Compound	Space group	Case	Method	Remark	Result	observed
ScPt8	I4/mmm	-	WC	-	density of states within about 0.2 eV of the Fermi level 0.957 states/eV per atom	-
AlIn3SbP3	Pmm2	-	DFT-PBEsol	-	volume 26.1 Å³ per atom	-
ZnRh2Si2	P4/mbm	-	DFT (LDA)	-	density of states within about 0.2 eV of the Fermi level 0.395 states/eV per atom	-
KCs2OI	P4/mmm	-	MACE-MPA-0 (machine-learned potential)	-	volume 38.7 Å³ per atom	-
ReBa2H7	Cm	-	DFT-PBEsol	-	theoretical band gap 1.32 eV	-
ZnPd7	Fm-3m	-	GFN1-xTB (tight binding)	without LO-TO splitting	top optical phonon 197 cm⁻¹	-
NbP2	C2/m	-	PET-OMAD-S (machine-learned potential)	-	bulk modulus 146 GPa	-
geikielite (TiMgO3)	-	-2.4% uniaxial strain along [1-100]	DFT-r2SCAN	-	volume 10.1 Å³ per atom	unstrained TiMgO3 (R-3): volume 10.26 Å³/atom (diffraction)